- Mn2SSe (P3m1), +1.6% biaxial strain in the (10-10) plane: DFT-PBE (remark: not the ground state; doubtful) D(E) averaged from about 0.2 eV below to about 0.2 eV above E_F 0.308 states/eV per atom, spin polarization P close to the Fermi level -36.31 %
- RbZn4As3 (P4/mmm): DFT-r2SCAN E_form -0.40 eV per atom
- Rb2CuSbCl6 (Fm-3m): optB88-vdW m_e* 0.36 m_0
- SbInSe2Te (R3m): PBE+D3(BJ) elastic modulus C44 9.42 GPa, ν (Hill average) 0.331
- CsSb2Se6 (Fd-3m), at a pressure of 4.5 GPa: DFT (LDA) D(E) averaged from about 0.4 eV below to about 0.4 eV above E_F 0.478 states/eV per atom
- Rh4SbAs (R-3m): PET-OMat-S (machine-learned potential) E_form -0.37 eV per atom
- Ta5Ge3 (P63/mcm): DFT-r2SCAN (remark: doubtful) D(E) averaged from about 0.4 eV below to about 0.4 eV above E_F 0.587 states/eV per atom
- Fe4RhCo3 (P4/mmm), -3.6% biaxial strain in the (001) plane: optB88-vdW D(E) averaged from about 0.2 eV below to about 0.2 eV above E_F 0.907 states/eV per atom, spin polarization P close to the Fermi level -61.05 %, highest spin magnetic moment among all atomic sites 2.790 Bohr magnetons
- SrPbSn2O6 (Amm2): DFT-PBEsol atomic volume 13.5 Å3/atom
- eskolaite (chromic oxide), -3% (0001) biaxial strain: DFT-PBEsol atomic volume 9.1 Å3/atom [observed: unstrained Cr2O3 (R-3c): volume = 9.64 Å³/atom (diffraction)]
- cubic SrHfO3 (Pm-3m): DFT (LDA) (remark: doubtful) m_h* (harmonic average over directions) 1.215 m_0
- AlB2N3 (Imm2), strained +1.5% in shear between [010] and [001]: DFT-PBE avg. NN distance r_NN 1.620 Å, shortest B–neighbor distance in the first coordination shell 1.570 Å, d_max from B to its first coordination shell 1.645 Å
- NaCuInGaO4 (P3m1): DFT-PBEsol density of states at the Fermi energy 0.147 states/eV per atom
- GeSiN2O (Cc): MACE-MPA-0 (machine-learned potential) (remark: without LO-TO splitting) maximum zone-center phonon frequency (no LO-TO splitting) 927 1/cm
- KBiHf2O6 (Amm2), +1.5% (100) biaxial strain: DFT-PBEsol m_h* (harmonic average over directions) 1.742 m_0, average in-plane normal stress (+ tensile, − compressive) 3.948 GPa
- Bi3Sb (Cm), ε_[100] = +2.25%, uniaxial: DFT-PBE (remark: doubtful) D(E) averaged from about 0.2 eV below to about 0.2 eV above E_F 0.097 states/eV per atom
- In4TeSeS2, sheet: DFT-r2SCAN m_e* 0.22 m_0
- WMn (P4/mmm): PET-OMat-S (machine-learned potential) isotropic shear modulus μ (Hill approximation) 44.44 GPa, polycrystalline Young's modulus (Hill) 125.5 GPa, elastic modulus C11 251.5 GPa, elastic modulus C12 234.0 GPa, elastic modulus C13 227.0 GPa, elastic modulus C33 265.4 GPa
- Sn6N (P-31c): GFN1-xTB (tight binding) K_0 191 GPa
- zinc-blende indium(III) antimonide (F-43m): PET-OMAD-S (machine-learned potential) K_0 49 GPa [observed: bulk modulus = 47 GPa (zincblende)]
- ferrous sulfide (Cmme), lattice fixed to that of FeSe: DFT (LDA) highest spin magnetic moment among all atomic sites 0.933 Bohr magnetons [observed: unstrained FeS (P-62c): ordered moment = 3.21 μB (for Fe)]
- SnSiO4 (Cmmm), +1.6% (001) biaxial strain: DFT-HSE06 calculated bandgap 3.47 eV
- GST-124 (R-3m), -0.5% (0001) biaxial strain: DFT-r2SCAN (remark: doubtful) D(E) averaged from about 0.2 eV below to about 0.2 eV above E_F 0.309 states/eV per atom
- germanium(II) fluoride (P42/mnm): DFT (LDA) (remark: doubtful: it includes the strain energy of another functional's geometry) total energy with respect to the P212121 structure 144.3 meV per atom